Calculated properties

Task: estimate the MACE-MPA-0 (machine-learned potential) result for HgSO4 (Pmn21).
Answer: volume per atom 14 Å^3/atom
Measurements on HgSO4 (Pmn21) find a volume of 12.59 Å³/atom (diffraction).

Task: estimate the PBEsol result for Ca2TiSnO6 (calcium titanium tin oxide) (Pmm2).
Answer: volume per atom 13 Å^3/atom

Task: estimate the PBE result for Y3Sc2AlN6 (P3m1) (P3m1 order with 14% unlike pairs).
Answer: volume per atom 13 Å^3/atom

Task: estimate the r2SCAN result for intermetallic TiNi2Au (Fm-3m).
Answer: volume per atom 13 Å^3/atom